DFT results

We ran PBE on tetragonal La2MnAlO6 [P4/mmm] (4 GPa) and found that its V/N is 11.2 Å³ per atom.
When GeSiC2 [P-6m2] is calculated with optB88-vdW, the V/N is 15.6 Å³ per atom.
When trigonal PtS2 (platinum(IV) sulfide) [P-3m1] is calculated with rev-vdW-DF2, the V/N is 18.6 Å³ per atom. In experiments on PtS2 (P-3m1), the volume is 18.26 Å³/atom (diffraction).
When Ga2ScInO6 [R3] (-2% biaxial strain in the (0001) plane) is calculated with r2SCAN, the V/N is 10.6 Å³ per atom.
When hexagonal SrAg5 [P6/mmm] is calculated with RPBE, the V/N is 23.4 Å³ per atom. In the lab, it shows a volume of 21.47 Å³/atom (diffraction).
When monoclinic NbMo3As4 [Pm] (+0.5% isotropic strain within the (001) plane) is calculated with PBEsol, the V/N is 16.3 Å³ per atom.
When Mg2Mn2N [P4/mmm] (+0.5% uniaxial strain along [100]) is calculated with PBE (remark: not the ground state), the V/N is 13.9 Å³ per atom.
We ran PBE+D3 on trigonal Cd2STe [P3m1] and found that its V/N is 30.0 Å³ per atom.